crystal & space group & theory & spin moment of Ce [μB] & observed \\
\hline
CeIn3 & Pm-3m & DFT-r2SCAN & 0.96 & ordered moment = 0.5 μB (cubic AuCu3 type, for Ce, neutron diffraction) \\
CdCeCsSe3 & Cmcm & HSE06+D3 & 0.99 & - \\
CeClO4W & Pc & BLYP & 0.93 & - \\
CePO4 & P21/c & SCAN & 0.95 & - \\